Simulation summary

When Nb2P4O15 (P-1) is measured, the volume is 13.70 Å³/atom (diffraction). With r²SCAN, we obtain for Nb2P4O15 in P21 a volume of 14.1 Å³ per atom.

With LDA, we obtain for Hf3SnN in Cmcm a volume of 16.8 Å³ per atom.

Calculations on CrN2 in P63/mmc with r²SCAN yield a volume of 7.8 Å³ per atom.

Experimentally, Ag3Sb (Pmmn) has a volume of 19.03 Å³/atom (diffraction). With r²SCAN, we obtain for Ag3Sb in Pmmn a volume of 19.5 Å³ per atom.

With r²SCAN, we obtain for Cd3ZnSe4 in P-43m a volume of 27.2 Å³ per atom.

With r²SCAN, we obtain for Co2PdS4 in Fd-3m a volume of 15.5 Å³ per atom.

Calculations on Li10BaMg2 in Fmmm with r2SCAN+rVV10 yield a volume of 25.2 Å³ per atom.

With r²SCAN, we obtain for Ta8Ru32Zn24C in I4mm (no spin) a volume of 13.8 Å³ per atom.

Calculations on Y16NiRu15O48 in P-1 with r²SCAN yield a volume of 11.4 Å³ per atom.

As measured, Cs2O2 (Immm) has a volume of 26.11 Å³/atom (diffraction). Calculations on cesium peroxide in Immm (no spin) with r2SCAN+U yield a volume of 26.3 Å³ per atom.

With r²SCAN, we obtain for Mn3IrGe in P213 a volume of 14.7 Å³ per atom.

Experimentally, Nb5Te4 (I4/m) has a volume of 21.63 Å³/atom (diffraction). Calculations on Nb5Te4 in I4/m with PBEsol yield a volume of 21.3 Å³ per atom.